When Mg2GaAl3O8 (R3m) (-2.4% biaxial strain in the (10-10) plane) is calculated with evGW0@r²SCAN, the calculated minimum direct band gap is 7.177 eV.
We ran r2SCAN on Fe (iron) (Fm-3m, no. 225) (+1.5% uniaxial strain parallel to [111]) and found that its density of electronic states g(E) within roughly 0.2 eV on either side of the Fermi level is 0.825 states/eV per atom, its Fermi-surface average of vF is 4.409 10⁵ m/s and its spin polarization P close to the Fermi level is -67.56 %.
Experiment gives NbPdSi (Pnma) a = 6.43, b = 3.767, c = 7.444 Å (Guinier powder X-ray diffraction, on the paper's own axes). We ran r2SCAN on NbPdSi (Pnma, no. 62) and found that its a-axis length is 6.464 Å, its b-axis lattice constant is 3.752 Å, its cell parameter along the c axis is 7.451 Å, its mass density is 8.358 g/cc, its nearest-neighbor distance averaged over all atoms is 2.509 Å and its d_min(Si–first shell) is 2.418 Å.
We ran PBEsol+U on ZnGaF5 (Immm, no. 71) and found that its CBM effective mass is 0.42 mₑ.
When MnBeZn2S4 (I-42m, no. 121) is calculated with r2SCAN, the calculated energy gap is 2.24 eV.
We ran HSE06 on Li2RaGeSe4 (I-42m, no. 121) (-1.6% uniaxial strain parallel to [100]) and found that its cell parameter along the c axis is 8.705 Å, its mass density is 4.899 g/cc, its nearest-neighbor distance averaged over all atoms is 2.549 Å, its d_min(Ra–first shell) is 3.350 Å, its d_max from Ra to its first coordination shell is 3.517 Å and its mean strain normal to the load axis is 0.573 %.
When MgCuAlTe3 (Cm) is calculated with PBEsol, the θD from the mean sound velocity is 214.1 K.
When InGa2Al3As6 (P3m1, no. 156) is calculated with DD-r²SCANH, the calculated energy gap is 1.43 eV.
We ran LDA on ZrTiPd2Cu2Al2 (P-4m2) (+2.25% uniaxial strain along [001]) and found that its density of electronic states g(E) within roughly 0.2 eV on either side of the Fermi level is 0.468 states/eV per atom.
When Mg4Rh2PtAu (R-3m) (-0.5% biaxial strain in the (0001) plane) is calculated with PBEsol, the cell volume per atom is 15.1 A^3/atom.
When FeCo4Pt6Cu (Pmm2, no. 25) is calculated with vdW-DF2, the total magnetic moment per atom is 0.97 Bohr magnetons per atom.
We ran r2SCAN on La2AlLuO6 (Pm, no. 6) (-1% uniaxial strain parallel to [001]) (remark: doubtful) and found that its harmonic average of the effective mass of holes over crystal directions is 2.122 mₑ.
When W4Al3 (I4/mmm, no. 139) is calculated with PET-OMAD-S (machine-learned potential), the cell volume per atom is 15.2 A^3/atom.
When SnZnSe2 (P3m1, no. 156) is calculated with rev-vdW-DF2 (remark: doubtful: the gap is so narrow that the bands may be inverted), the CBM effective mass is 0.07 mₑ.
We ran vdW-DF-C09 on Y2MnFe3Ge4 (C222) and found that its density of electronic states g(E) within roughly 0.2 eV on either side of the Fermi level is 0.891 states/eV per atom, its spin polarization P close to the Fermi level is -50.53 % and its largest atomic spin magnetic moment is 2.225 μB.
Experimentally, unstrained MgSiP2 (I-42d) has a volume of 20.65 Å³/atom (diffraction). We ran PBEsol on chalcopyrite magnesium silicon phosphide (-1.5% uniaxial strain parallel to [110]) and found that its cell volume per atom is 20.6 A^3/atom.
When SrZn7O8 (P3m1) is calculated with MACE-MPA-0+D3(BJ) (machine-learned potential), the heat of formation is -1.70 eV/atom.
We ran DD-r²SCANH on Ga4Se3S (Cm, no. 8) (44% unlike-species pairs, Cm ordering) and found that its calculated energy gap is 2.45 eV.
Experiment gives Sb (amorphous) a band gap of 0.1 eV. We ran LDA on Sb (R-3m) and found that its calculated energy gap is 0.00 eV.
We ran WC on TaNi2 (Fd-3m, no. 227) and found that its calculated energy gap is 0.00 eV.
When antiperovskite Ti3AlN (under biaxial strain of +3% in the (111) plane, other dimensions fixed) is calculated with r2SCAN, the strain energy per atom is 26.39 meV atom⁻¹ and the mean biaxial stress (tension positive) is 9.636 GPa.
We ran HSE06 on BaHfTa2O8 (P-3m1, no. 164) and found that its cell volume per atom is 18.1 A^3/atom.
We ran HSE06 on ErFeGa5 (P4/mmm, no. 123) and found that its total magnetic moment per atom is 0.59 Bohr magnetons per atom.
When CClN (I4mm, no. 107) (external pressure of 3 GPa) is calculated with HSE06+D3, the calculated minimum direct band gap is 6.236 eV and the harmonic average of the effective mass of holes over crystal directions is 1.197 mₑ.
We ran PBEsol on MgZn4Se4Te (Imm2) (-3.6% biaxial strain in the (001) plane) and found that its cell volume per atom is 23.5 A^3/atom.
As measured, CuCrO2 (R-3m) has an ordered moment of 2.8 μB (for Cr, give or take 0.2, the largest moment of an elliptical helix, at 5 K, by neutron diffraction, on a single crystal). When 2H delafossite cuprous chromite is calculated with r2SCAN, the largest atomic spin magnetic moment is 2.744 μB.
When Ir2Pb (Pnma, no. 62) is calculated with r²SCAN+SOC, the density of electronic states g(E) within roughly 0.4 eV on either side of the Fermi level is 0.676 states/eV per atom.
Measurements on Ti (P63/mmc) find a volume of 17.66 Å³/atom (diffraction). When hexagonal close-packed titanium is calculated with r2SCAN, the cell volume per atom is 17.3 A^3/atom.
We ran vdW-DF-cx on Na2IrF6 (sodium hexafluoroiridate(IV)) (P-31m, no. 162) and found that its density of electronic states g(E) within roughly 0.2 eV on either side of the Fermi level is 0.835 states/eV per atom, its spin polarization P close to the Fermi level is -96.66 % and its largest atomic spin magnetic moment is 0.667 μB.
We ran HSE12s on Ni6AgAl2 (Fmmm) and found that its calculated energy gap is 0.00 eV.
When Si4GeSn3 (P3m1) (-1.6% biaxial strain in the (0001) plane) is calculated with PBEsol, the density of electronic states g(E) within roughly 0.2 eV on either side of the Fermi level is 0.039 states/eV per atom, the strain energy per atom is 6.462 meV atom⁻¹ and the mean biaxial stress (tension positive) is -2.517 GPa.
When CV2 (P-3m1, no. 164) (-2% (11-20) biaxial strain) is calculated with AM05, the density of electronic states g(E) within roughly 0.2 eV on either side of the Fermi level is 0.543 states/eV per atom and the Fermi-surface average of vF is 2.228 10⁵ m/s.